DFT results

DFT-r2SCAN gives the Tc-Ga-Al compound TcGa₂Al [P4₂/mnm, no. 136] (remark: the magnetic order is undecided) a net spin moment of 0.20 μ_B/atom.

In experiments on InSe (R3m), the formation enthalpy is -118 kJ/mol (at 298 K). r2SCAN+rVV10 gives β-InSe [P63/mmc] a ΔEf of -0.65 eV/atom.

DFT-r2SCAN predicts that BaYGaTaN₃ [Cmcm, no. 63] has a cell volume per atom of 17.5 Å³ per atom.

When CrTaO4 (alloy, P42/mnm) is measured, the shear modulus is 107 GPa and the Young's modulus is 268 GPa. DFT-r2SCAN gives CrTaO₄ (chromium tantalum oxide) [Pbcn, no. 60] a modulus of rigidity (G) of 126 GPa and an E-modulus of 326 GPa.

DFT-r2SCAN predicts that the (102) facet of Ni-Rh-Bi compound NiRh₂Bi₆ [P2₁/c, no. 14] (spin-restricted) has a workfunction of 4.39 eV.

DFT-HSE06 gives Bi₄NbO₇Cl₃ [Cm, no. 8] a calculated smallest direct gap of 3.44 eV and a calculated electronic band gap Eg with SOC included of 1.89 eV.

Experiment gives CdTiO3 (orthorhombic, Pnma) a density of 6.5 g/cm³ (298 K). DFT-r2SCAN gives CdTiO₃ (cadmium titanium oxide) [R3c, no. 161] a volumetric mass density of 6.12 g cm⁻³, an energy relative to competing phases of 30 meV per atom and a cohesive energy of the solid of 5.37 eV/atom.

DFT-r2SCAN gives the (120) facet of orthorhombic NaTaO₃ [Pnma, no. 62] a surface formation energy of 1.28 J/m2.

DFT-r2SCAN gives the (001) surface of ZnAlCrO4 [P4122] (remark: may be polar) a surface formation energy of 2.02 J/m2.

DFT-r2SCAN gives MgNb2O4 [Pnnm] an optical dielectric constant calculated with r2SCAN of 8.29.

DFT-HSE06 gives Cu₆TeS₂ [Fd-3m, no. 227] a calculated Eg of 0.60 eV.

In experiments on Ca2PbO4 (Pbam), the band gap is 2.94 eV (orthorhombic, powder). DFT-HSE06 gives Ca₂PbO₄ (calcium lead oxide) [Pbam, no. 55] a calculated smallest direct gap of 3.01 eV and a calculated electronic band gap Eg with SOC included of 2.75 eV.

r2SCAN+rVV10 gives CsNaBa2Hg2Se2S2F2 [C2/m] a net spin moment of 0.00 μ_B/atom.

Measurements on Lu2Si2O7 (P43212) find a volume of 11.70 Å³/atom (293 K, diffraction). DFT-r2SCAN predicts that Lu₂Si₂O₇ [P4₃2₁2, no. 96] has a cell volume per atom of 11.7 Å³ per atom.

DFT-r2SCAN gives K2MnRhH6 [Fm-3m] a net spin moment of 0.00 μ_B/atom.

r2SCAN+rVV10 predicts that the (111) facet of Rb₂Ba₃GaTa₃O₁₃ [Cmcm, no. 63] has a surface formation energy of 1.21 J/m2.

DFT-r2SCAN predicts that the (21-32) facet of ScFe₃Si₂ (scandium iron silicide) [P6/mmm, no. 191] has a surface formation energy of 2.24 J/m2.

DFT-r2SCAN gives HfSb₂ (hafnium antimonide) [C2/m, no. 12] a volumetric mass density of 9.48 g cm⁻³, an energy relative to competing phases of 136 meV per atom, a cohesive energy of the solid of 4.15 eV/atom and a DOS(EF) of 0.29 per eV per atom.

DFT-r2SCAN predicts that the Zr-Mn-Al compound ZrMnAl [Imma, no. 74] has a modulus of rigidity (G) of 85 GPa and an E-modulus of 194 GPa.

DFT-r2SCAN gives CdS₂ (cadmium sulfide) [Pnnm, no. 58] a cell volume per atom of 21.8 Å³ per atom.

r2SCAN+rVV10 predicts that the (100) facet of Tl₂CdTiTe₄ (thallium cadmium titanium telluride) [I-42m, no. 121] has a surface formation energy of 0.28 J/m2.

DFT-r2SCAN predicts that the Mn-Fe-Co-Al compound MnFe₆Co₄Al [Pmm2, no. 25] has a bulk modulus of 173 GPa.

r2SCAN+rVV10 gives ZnBe₃Se₄ (zinc beryllium selenide) [C2, no. 5] a net spin moment of 0.00 μ_B/atom.

r2SCAN+rVV10 gives In [Pm-3n, no. 223] a net spin moment of 0.00 μ_B/atom.